crystal & symmetry & case & method & remark & result & experimental value \\
\hline
zinc-blende cadmium(II) telluride & - & -2% isotropic strain within the (001) plane & GW (G0W0 from PBEsol) & - & theoretical minimum direct energy gap 1.321 eV & CdTe (F-43m): band gap 1.4 eV (p-type electrode) \\
NaAs3 & R-3m & - & WC & - & heat of formation 0.37 eV atom⁻¹ & - \\
LiMgPtSn & F$\bar{4}$3m, #216 & - & DFT-r2SCAN & doubtful: it includes the strain energy of another functional's geometry & heat of formation -0.72 eV atom⁻¹ & - \\
zinc-blende gallium monophosphide & F$\bar{4}$3m, #216 & -3% isotropic strain within the (111) plane & DFT-HSE06 & - & theoretical minimum direct energy gap 2.962 eV & unstrained GaP (F-43m): smallest direct gap 2.88 eV (0 K) \\
ordered ZnS$_{0.5}$Te$_{0.5}$ & P3m1, #156 & +2% isotropic strain within the (0001) plane & DFT-PBEsol & - & a-axis lattice constant 4.117 Å; lattice parameter c 6.569 Å; mass density 5.003 g/cm3; average distance from each atom to its closest neighbor 2.417 Å; shortest Te–X distance (X in the first shell) 2.582 Å; longest center-to-vertex distance in the Te coordination polyhedron 2.633 Å & - \\
titanium(II) hydride & P4$_{2}$/mnm, #136 & - & PET-OMat-S (machine-learned potential) & doubtful: it relaxed to a cell whose proportions differ from the given one's by over 8% & volume 8.0 Å³ per atom & TiH2 (Fm-3m): volume 7.25 Å³/atom (diffraction) \\
RuO2 & P42/mnm & -1% uniaxial strain along [001] & DFT-PBEsol & - & a-axis lattice constant 4.483 Å; lattice parameter c 3.061 Å; mass density 7.183 g/cm3; average distance from each atom to its closest neighbor 1.934 Å; shortest O–X distance (X in the first shell) 1.934 Å; longest center-to-vertex distance in the O coordination polyhedron 1.967 Å & unstrained RuO2 (P42/mnm): density 7 g/cm³; unstrained RuO2 (tetragonal, P42/mnm): a = 4.51, c = 3.11 Å \\
BaMg2Sb2 & P-3m1 & - & DFT (LDA) & - & theoretical minimum direct energy gap 1.524 eV & - \\
RbSnAs & P6$_{3}$mc, #186 & - & DFT (LDA) & - & conduction-band effective mass 0.13 m₀ & - \\
Hf2Au & I4/mmm & - & DFT-r2SCAN & - & mean density of states in a window of roughly ±0.2 eV centred on E$_{F}$ 0.309 states/eV per atom; average v$_{F}$ 5.612 10⁵ m/s; isotropically averaged Drude plasma energy 3.801 eV; free-carrier plasma energy in the ab plane 4.066 eV; unscreened plasma frequency along c 3.208 eV; direction-averaged ρλ 22.27 10⁻¹⁶ Ω m² & - \\
ordered Mg$_{0.5}$Zn$_{0.5}$O & P3m1, #156 & +2% isotropic strain within the (0001) plane & DFT-PBEsol & - & aggregate shear-wave velocity V$_{S}$ 3.073 km/s; Debye temperature Θ$_{D}$ from the average sound velocity 449.6 K & - \\
AlBNP & P3m1 & +1.6% biaxial strain in the (0001) plane & PW91 & - & strain-induced change in total energy 7.542 meV atom⁻¹; average in-plane normal stress (+ tensile, − compressive) 6.182 GPa & - \\
hcp Zn & P63/mmc & - & DFT-PBEsol & - & volume 14.1 Å³ per atom & volume 15.21 Å³/atom (diffraction) \\
Ta$_{2}$VB$_{6}$ & R$\bar{3}$m, #166 & - & rev-vdW-DF2 & - & mean density of states in a window of roughly ±0.4 eV centred on E$_{F}$ 0.395 states/eV per atom & - \\
gold & Fm$\bar{3}$m, #225 & - & DFT-PBEsol & - & a-axis lattice constant 4.081 Å; mass density 19.24 g/cm3; average distance from each atom to its closest neighbor 2.886 Å; average distance between Au and its 12 nearest neighbours 2.886 Å & a = 4.079 Å (face-centred cubic, X-ray diffraction), density 19.3 g/cm³ (pure) \\
cubic antiperovskite Na$_{3}$OCl & - & +1% isotropic strain within the (001) plane & DFT-r2SCAN & - & mass density 2.220 g/cm3; average distance from each atom to its closest neighbor 2.422 Å; shortest Na–X distance (X in the first shell) 2.221 Å; longest center-to-vertex distance in the Na coordination polyhedron 2.251 Å; out-of-plane strain normal to (001) -0.328 % & - \\